DFT results

[PBEsol] RbAu3Se2 (P-3m1): formation energy = -0.37 eV per atom
[PET-MAD-S 1.6 (machine-learned potential)] Mg2Zn2S3Te (P3m1): bulk modulus = 56 GPa
[PET-MAD-S 1.6 (machine-learned potential)] ZnLiAu4Cd2Ba2 (C222, No. 21): shear modulus (Hill average) = 15.04 GPa, Young's modulus (Hill average) = 41.29 GPa, Poisson's ratio (Hill average) = 0.373, longitudinal speed of sound in a polycrystal = 2.845 km/s, transverse speed of sound in a polycrystal = 1.281 km/s, elastic Debye temperature = 147.8 K
[PBEsol] niobium gallium carbide (R-3m, No. 166): resistivity from phonons at 300 K (in the basal plane) = 24.02 μΩ cm, resistivity from phonons at 300 K (along c) = 25.72 μΩ cm, electron-phonon coupling constant λ = 0.586, electrons' mean free path at 300 K = 5.478 nm
[optB88-vdW] Al2AuNb (P4/mmm, No. 123), -1% biaxial strain in the (100) plane: calculated band gap = 0.00 eV
[r²SCAN+SOC] In2AgNb (P4/mmm, No. 123): formation energy = -0.03 eV per atom
[HSE06] TaMoIr2 (I-4m2), on the lattice of TaFeIr2: density of states within about 0.2 eV of the Fermi level = 0.609 states/eV per atom, mean Fermi velocity = 4.710 10⁵ m/s
[SOGGA11] CuIrBa2 (R3m, No. 160), at 1 GPa: density of states within about 0.2 eV of the Fermi level = 0.628 states/eV per atom, mean Fermi velocity = 2.389 10⁵ m/s
[LDA] dilithium peroxide (P4_2/mnm, No. 136), -3% biaxial strain in the (001) plane: volume = 9.1 Å³ per atom; vs experiment: unstrained LiO (P63/mmc): volume = 8.37 Å³/atom (diffraction)
[PBEsol] Zn2CdS3 (I-4m2, No. 119): elastic constant C33 = 97.67 GPa, elastic constant C44 = 37.27 GPa, Poisson's ratio (Hill average) = 0.334, longitudinal speed of sound in a polycrystal = 4.918 km/s, transverse speed of sound in a polycrystal = 2.453 km/s, elastic Debye temperature = 297.2 K
[r2SCAN] BaZn2Pb3S6 (C2/m): density = 5.868 g/cm³, mean distance to the nearest neighbour = 2.583 Å, lattice constant a = 7.324 Å, lattice constant b = 12.40 Å, lattice constant c = 6.981 Å, β of the conventional cell = 105.0 °
[r²SCAN+SOC] ZrMo2O8 (Pmn21), +2% uniaxial strain along [001]: energy relative to the unstrained cell = 1.889 meV/atom, uniaxial stress, positive in tension = 1.602 GPa
[PET-OMat-S (machine-learned potential)] ScMg2Ge (P4/mmm, No. 123): elastic constant C44 = 49.57 GPa, Poisson's ratio (Hill average) = 0.202, longitudinal speed of sound in a polycrystal = 5.799 km/s, transverse speed of sound in a polycrystal = 3.542 km/s, elastic Debye temperature = 430.2 K
[HSE06] ordered Na1.75Li0.25S (Pm, No. 6): formation energy = -1.17 eV per atom
[HSE06] Ni2Mo (Fd-3m, No. 227) (remark: doubtful: a missing or small moment may come from starting with too little spin, or none): shear modulus (Hill average) = 148.8 GPa, Young's modulus (Hill average) = 376.4 GPa, elastic constant C11 = 441.7 GPa, elastic constant C12 = 178.6 GPa, elastic constant C44 = 161.6 GPa
[PET-OMAD-S (machine-learned potential)] ordered CdS0.4Se0.6 (R3m, No. 160): lowest optical phonon at the zone centre (negative if imaginary) = 24.10 cm⁻¹
[PET-MAD-S 1.6+D3(BJ) (machine-learned potential)] RbKCs2SeS (I2_12_12_1, No. 24): transverse speed of sound in a polycrystal = 1.251 km/s, elastic Debye temperature = 120.2 K
[evGW0@PBEsol] ZnCdMgSe3 (R3m, No. 160), on the lattice of MgCdZnS3: calculated smallest direct gap = 2.661 eV
[HSE06] GaAl4As5 (I-4m2), on the lattice of GaAl4P5: calculated smallest direct gap = 2.033 eV
[PBEsol] YRa2SbO6 (Fm-3m, No. 225): shear modulus (Hill average) = 82.69 GPa, Young's modulus (Hill average) = 206.9 GPa, Poisson's ratio (Hill average) = 0.251, longitudinal speed of sound in a polycrystal = 5.484 km/s, transverse speed of sound in a polycrystal = 3.163 km/s
[r2SCAN] Co5Nb (Cmmm, No. 65), on the lattice of NbIr5: density of states within about 0.2 eV of the Fermi level = 0.967 states/eV per atom, spin polarisation near the Fermi level = -10.62 %, largest spin moment on one atom = 1.929 μB
[HSE06] Ga3Ca2 (Immm, No. 71): volume = 23.6 Å³ per atom
[MACE-MPA-0 (machine-learned potential)] MoCrSi4C6 (P3m1, No. 156): volume = 11.0 Å³ per atom
[r2SCAN] ZnCd3Se3Te (Pm, No. 6), -0.8% biaxial strain in the (010) plane: calculated smallest direct gap = 1.216 eV